Simulation summary

r2SCAN+rVV10 gives ZrAt2Cl (Cmcm) an atomic volume of 36.5 A^3/atom. r²SCAN gives ScNiPt2 (P4/mmm) an atomic volume of 14.8 A^3/atom. r2SCAN+rVV10 predicts that C9H6F3N (P21/c) has an atomic volume of 9.8 A^3/atom. In the lab, LiV3O6(TeO3)2 (P-1) shows a volume of 12.83 Å³/atom (120 K, diffraction). r²SCAN gives LiV₃O₆(TeO₃)₂ (P1̄, No. 2) an atomic volume of 12.7 A^3/atom. r²SCAN predicts that LaYAg2 (P4/mmm) has an atomic volume of 25.6 A^3/atom. r²SCAN predicts that Ti₆Ga₂N (P4/mmm, No. 123) has an atomic volume of 14.8 A^3/atom. r²SCAN gives Ta₃CoGa₂C (Fd3̄m, No. 227) an atomic volume of 13.6 A^3/atom. r2SCAN+rVV10 predicts that Rb4PdSbCl12 (P4/mmm) has an atomic volume of 27.1 A^3/atom. r2SCAN+U gives Ag₂PuCl₆ (Pnnm, No. 58) an atomic volume of 26.9 A^3/atom. r²SCAN gives La₆RuIrPt₂ (R3, No. 146) an atomic volume of 30.7 A^3/atom. r2SCAN+rVV10 predicts that Li2UI6 (P-31c) has an atomic volume of 36.1 A^3/atom. r2SCAN+rVV10 gives La₅IrS₄ (I4/mmm, No. 139) an atomic volume of 25.5 A^3/atom. r²SCAN gives CrRhPd₆ (P4/mmm, No. 123) an atomic volume of 14.8 A^3/atom. r²SCAN gives AcMg₂Au (Cmcm, No. 63) an atomic volume of 26.3 A^3/atom. r²SCAN predicts that ZrMnFe (Amm2, No. 38) has an atomic volume of 15.6 A^3/atom. r²SCAN gives Ca₂NiZn₂ (Ibam, No. 72) an atomic volume of 23.7 A^3/atom. r2SCAN+rVV10 gives Sr₂LaYSe₄ (P2/m, No. 10) an atomic volume of 27.7 A^3/atom. Experiment gives KAuI4 (P21/c) a volume of 38.89 Å³/atom (diffraction). r2SCAN+rVV10 predicts that KAuI4 (P21/c) has an atomic volume of 38.5 A^3/atom. r2SCAN+rVV10 predicts that RbNa₂Te₄ (C2/c, No. 15) has an atomic volume of 33.9 A^3/atom. r²SCAN gives Mn₃Si₅ (P4̄n2, No. 118) an atomic volume of 11.9 A^3/atom. r²SCAN predicts that Pd₇InSb₂ (I4/mmm, No. 139) has an atomic volume of 17.9 A^3/atom. r²SCAN predicts that Ca₃Ni₄Si₄N₃ (I4/mmm, No. 139) has an atomic volume of 13.8 A^3/atom. r²SCAN gives Zr₃ZnIn (P2₁/m, No. 11) an atomic volume of 20.9 A^3/atom. r2SCAN+rVV10 gives Rb₆I₂BrCl₃ (C2/m, No. 12) an atomic volume of 40.1 A^3/atom.